Al2Te2ClI [No. 8], substitutional Hg on the Al site (next to 1 Cl), 1 in every 12 substituted
functional: rVV10
remark: doubtful: this method may have relaxed the cell to another structure than the given one
calculated maximum bandgap in the neighbourhood of the Fermi energy: 1.486 eV
calculated electronic gap between occupied and empty levels: 0.000 eV

GaNbF6 [No. 149]
functional: optB88-vdW
calculated maximum bandgap in the neighbourhood of the Fermi energy: 3.205 eV
calculated electronic gap between occupied and empty levels: 3.205 eV

hexagonal GaInO3 [No. 194], substitutional Al on the Ga site, 7.14% Al substitution
functional: r2SCAN
calculated maximum bandgap in the neighbourhood of the Fermi energy: 2.267 eV
calculated electronic gap between occupied and empty levels: 2.267 eV
experiment: undoped GaInO3 (β-Ga2O3 type, C2/m): band gap = 3.3 eV (approximate)

rock-salt SrS [No. 225], neutral interstitial H atom, 32-atom simulation cell
functional: RS-DDH
remark: doubtful
calculated maximum bandgap in the neighbourhood of the Fermi energy: 2.306 eV
experiment: undoped SrS (Fm-3m): band gap = 4.1 eV (298 K)

SnZnCu2S4 [No. 82], substitutional Co on the Sn site, 1 in every 5 substituted
functional: r2SCAN
calculated maximum bandgap in the neighbourhood of the Fermi energy: 0.452 eV
calculated electronic gap between occupied and empty levels: 0.000 eV

TlNaFr2Cl6 [No. 225], substitutional Br on the Cl site, 4.17% Br substitution
functional: HSEsol
calculated maximum bandgap in the neighbourhood of the Fermi energy: 2.932 eV
calculated electronic gap between occupied and empty levels: 2.932 eV

SnAt2, In substituting for Sn in a sheet, 1 in 12
functional: HSE06
calculated maximum bandgap in the neighbourhood of the Fermi energy: 0.767 eV
calculated electronic gap between occupied and empty levels: 0.685 eV
net spin magnetization integrated over the cell: 1 μB
maximum site-projected spin moment: 0.324 μB

Pb2OClI [No. 12]
functional: HISS
calculated maximum bandgap in the neighbourhood of the Fermi energy: 3.129 eV
calculated electronic gap between occupied and empty levels: 3.129 eV

BaN3Cl [No. 11], neutral interstitial Ar atom, 30-atom simulation cell
functional: HLE16
calculated maximum bandgap in the neighbourhood of the Fermi energy: 4.780 eV
calculated electronic gap between occupied and empty levels: 4.780 eV

α-Ga2O3 [No. 167], substitutional Au on the Ga site, 25% Au substitution
functional: HSEsol
calculated maximum bandgap in the neighbourhood of the Fermi energy: 1.766 eV
calculated electronic gap between occupied and empty levels: 1.766 eV
net spin magnetization integrated over the cell: 2 μB
maximum site-projected spin moment: 0.945 μB
experiment: undoped Ga2O3 (α, corundum, R-3c): band gap = 5.1 eV

MgAu2O4 [C2/c], neutral Au-on-Mg antisite, 28-atom cell
functional: DD-RSH-CAM
calculated maximum bandgap in the neighbourhood of the Fermi energy: 2.601 eV
calculated electronic gap between occupied and empty levels: 2.601 eV
net spin magnetization integrated over the cell: 1 μB
maximum site-projected spin moment: 0.599 μB

ilmenite SnCdO3 [No. 148], substitutional F on the O site, 1 in every 24 substituted
functional: HSE06
calculated maximum bandgap in the neighbourhood of the Fermi energy: 2.414 eV
calculated electronic gap between occupied and empty levels: 0.000 eV
experiment: undoped SnCdO3 (ilmenite, R-3): band gap = 3.07 eV

Sn3Bi12S19Cl2 [Cm], close pair
functional: rVV10
calculated maximum bandgap in the neighbourhood of the Fermi energy: 0.500 eV
calculated electronic gap between occupied and empty levels: 0.000 eV

ZnAs2 [No. 96], substitutional Al on the Zn site, 1 in every 16 substituted
functional: PBEsol
calculated maximum bandgap in the neighbourhood of the Fermi energy: 0.823 eV
calculated electronic gap between occupied and empty levels: 0.000 eV
experiment: undoped ZnAs2 (monoclinic, P21/c): band gap = 1.05 eV (exciton optical spectroscopy)

FeK2C4O4 [No. 70]
functional: HSE06
calculated maximum bandgap in the neighbourhood of the Fermi energy: 4.643 eV
calculated electronic gap between occupied and empty levels: 4.643 eV

Zn2HgSSe2 [No. 8], substitutional As on the Se site (next to 2 Hg and 2 Zn), 1 in every 12 substituted
functional: HSE06
calculated maximum bandgap in the neighbourhood of the Fermi energy: 1.083 eV
calculated electronic gap between occupied and empty levels: 0.000 eV